DFT results

HSE06+D3 run on CO2 (space group R-3c), at 1 GPa finished: theoretical direct band gap = 8.577 eV
mBJ run on F7PbSb (space group P-1, triclinic), at 4 GPa finished: theoretical direct band gap = 5.326 eV
rev-vdW-DF2 run on nitrogen (N) (space group C2/m, monoclinic), at 0.5 GPa finished: theoretical direct band gap = 7.176 eV [measured: N2 (Pa-3): optical gap = 8.5 eV (film, 6 K, VUV absorption)]
DFT-HSE06 run on RbSc5Se4Te4 (space group Cm, monoclinic), +3.6% biaxial strain in the (001) plane finished: theoretical direct band gap = 1.691 eV